According to HSE06, ZrAuAl2 (#63) (remark: doubtful: it includes the strain energy of another functional's geometry) has an E_form of -0.6 eV/atom.

According to PBEsol, rubidium pentafluoroantimonate (001) (#63) (10.2 Å thick) has an ionization energy of 6.0 eV.

At the LDA level, AgInSn3 (001) (#12) (5.8 Å thick) shows a vacuum work function of 4.5 eV.

At the TM level, Mn2AuC (R-3m) shows a near-Fermi-level density of states (DOS, window half-width ≈ 0.4 eV) of 0.489 states/eV per atom, a spin polarisation near the Fermi level of -37.95 % and a largest on-site spin moment of 2.749 μ_B.

According to r2SCAN+SOC, PbSrHfS4 (#65) (remark: doubtful) has a reciprocal of the direction-averaged inverse hole effective mass of 0.996 m_e.

At the PET-OMAD-S (machine-learned potential) level, Ir4PbGe3 (#6) shows a shear modulus (VRH average) of 47.66 GPa, a Young's modulus (Voigt–Reuss–Hill average) of 129.4 GPa, a maximum zone-centre vibrational frequency of the computational cell of 262.1 1/cm, a Poisson's ratio from the Hill-averaged bulk and shear moduli of 0.357, a longitudinal wave velocity of the polycrystalline aggregate of 3.806 km s⁻¹ and a polycrystalline transverse sound velocity of 1.794 km s⁻¹.

According to r2SCAN, the (11-20) surface of WCoNi2Si5 (P3m1) (5.6 Å film) has a near-Fermi-level density of states (DOS, window half-width ≈ 0.2 eV) of 0.534 states/eV per atom.

At the PBEsol level, the (100) surface of Pu2Ni2Sn (P4/mbm) (7.0 Å film) (remark: not the ground state) shows a near-Fermi-level density of states (DOS, window half-width ≈ 0.2 eV) of 3.309 states/eV per atom, a spin polarisation near the Fermi level of 88.33 % and a largest on-site spin moment of 4.966 μ_B.

As measured, undoped CsCdCl3 (P63/mmc) has an optical gap of 4.75 eV (optical absorption). At the PBEsol level, Sb substituting for Cd in cubic CsCdCl3 (Pm-3m) (1 in 8) shows a calculated largest eigenvalue gap in the neighborhood of the Fermi level of 2.234 eV and a calculated energy of the lowest unoccupied state relative to the highest occupied state of 0.000 eV.

At the PBEsol level, a (010) film of AgInTiS3 (thickness t ≈ 8 Å (ordered-cell indices)) shows a vacuum work function of 4.5 eV.

According to HSEsol, the (0001) surface of YLuO3 (R-3) (9.9 Å film) has a calculated lowest direct band-gap energy E_dir of 3.859 eV.

According to r2SCAN+SOC, Ta2Re4W (C2/m) has a near-Fermi-level density of states (DOS, window half-width ≈ 0.4 eV) of 0.603 states/eV per atom.